First-principles data

We ran MS1 on CsAuF5 in C2/m (remark: doubtful: it includes the strain energy of another functional's geometry) and found that its ΔHf is -1.61 eV/atom.
We ran DFT (LDA) on trigonal Pb2ZnSSe2 in P3m1, No. 156 (remark: doubtful: it includes the strain energy of another functional's geometry) and found that its ΔHf is -0.39 eV/atom.
When fluorite-type CoSi2 is calculated with DFT-PBEsol, the modulus of rigidity (Hill average) is 81.76 GPa, the Young's modulus E in the Hill approximation is 215.3 GPa, the C11 is 274.0 GPa, the C12 is 156.4 GPa, the C44 is 102.0 GPa and the Voigt-Reuss-Hill Poisson ratio ν_VRH is 0.317. In the lab, CoSi2 (Fm-3m) shows a Young's modulus of 160 GPa, a C11 of 225 GPa (single crystal, 298 K, ultrasonic), a C12 of 138 GPa (single crystal, 298 K, ultrasonic) and a C44 of 84 GPa (single crystal, 298 K, ultrasonic).
We ran MACE-MPA-0 (machine-learned potential) on Al3BP3As in Pmm2 and found that its ΔHf is -0.36 eV/atom.
When monoclinic ordered Nb0.4Ta0.6 in C2/m, No. 12 is calculated with SevenNet-0 (machine-learned potential), the mean atomic volume is 18.3 A^3/atom.
When tetragonal Y2LiSn in P4/mmm, No. 123 is calculated with DFT-r2SCAN, the ΔHf is -0.51 eV/atom.
When orthorhombic Cs2HgClBr3 in Immm, No. 71 ((100) biaxial strain, ε = -0.5%) is calculated with DFT-HSE06, the calculated band gap is 2.17 eV.
We ran DFT-HSE06 on tetragonal WIr2Ni in I4/mmm, No. 139 (remark: without LO-TO splitting) and found that its highest Γ-point phonon frequency is 249 cm⁻¹.
When tetragonal Pt2Ni2GeSi in P4mm, No. 99 is calculated with rev-vdW-DF2, the ΔHf is -0.51 eV/atom.
When CsGaSe2 in C2/c is calculated with DFT-r2SCAN, the static relative permittivity is 8.2.
We ran PET-MAD-S 1.6 (machine-learned potential) on orthorhombic BeHF in I212121, No. 24 ((100) biaxial strain, ε = -3%) and found that its total energy per atom referenced to zero strain is 4.107 meV per atom and its average of the two in-plane principal stresses (tension taken as positive) is -2.184 GPa.
We ran SevenNet-l3i5 (machine-learned potential) on hafnon (HfSiO4) (uniaxial [001] strain of +1%) (remark: without LO-TO splitting) and found that its highest Γ-point phonon frequency is 957 cm⁻¹. Experimentally, unstrained HfSiO4 (I41/amd) has a highest zone-centre phonon of 1022 cm⁻¹ (powder, Raman spectroscopy).
We ran WC on trigonal Sc2InGaO6 in P-3m1, No. 164 (uniaxial [0001] strain of -1%) and found that its calculated minimum direct band gap is 2.111 eV.
When rhombohedral AlSiS in R-3m, No. 166 (at 4 GPa) is calculated with optB88-vdW, the mean atomic volume is 20.6 A^3/atom.
We ran DFT-r2SCAN on tetragonal TaMo2CrN2 in P4mm, No. 99 and found that its magnetic moment is 0.35 μB/atom.
When tetragonal Ag2HgZrTe4 in I-42m, No. 121 is calculated with DFT-PBEsol, the modulus of rigidity (Hill average) is 6.53 GPa, the Young's modulus E in the Hill approximation is 18.72 GPa, the C11 is 52.93 GPa, the C12 is 45.42 GPa and the C13 is 41.86 GPa.
When cubic YNiSb in F-43m, No. 216 ((001) biaxial strain, ε = -3.6%) is calculated with DFT-PBEsol, the calculated band gap is 0.19 eV.
We ran rVV10 on Zr3SSe5 in P3m1 (remark: without LO-TO splitting) and found that its highest Γ-point phonon frequency is 296 cm⁻¹.
When monoclinic ScHfZr3 in Cm, No. 8 is calculated with PET-OMat-S (machine-learned potential), the minimum optical phonon frequency ω_min at the Γ point (imaginary modes negative) is 84.66 cm⁻¹.
We ran SevenNet-l3i5 (machine-learned potential) on SrCaOTe in P63mc and found that its ΔHf is -2.04 eV/atom.
When orthorhombic SrAuZn3 in Fmm2, No. 42 is calculated with DFT-PBEsol, the mean atomic volume is 20.1 A^3/atom.
We ran MACE-MPA-0 (machine-learned potential) on orthorhombic TaRuAgNi in Pmmm, No. 47 and found that its minimum optical phonon frequency ω_min at the Γ point (imaginary modes negative) is 78.99 cm⁻¹.
We ran DFT-r2SCAN on orthorhombic HfZr2Rh6Ga3 in Immm, No. 71 and found that its a is 4.217 angstrom, its b lattice parameter is 6.947 angstrom, its cell parameter along the c axis is 12.65 angstrom, its mass density is 10.64 g/cc, its avg. NN distance rNN is 2.722 angstrom and its shortest center-to-vertex distance in the Ga coordination polyhedron is 2.717 angstrom.
When monoclinic Hf3FeCo2Pt6 in C2/m, No. 12 is calculated with DFT-PBEsol (remark: doubtful: it relaxed to a cell whose proportions differ from the given one's by over 8%), the ΔHf is -0.81 eV/atom.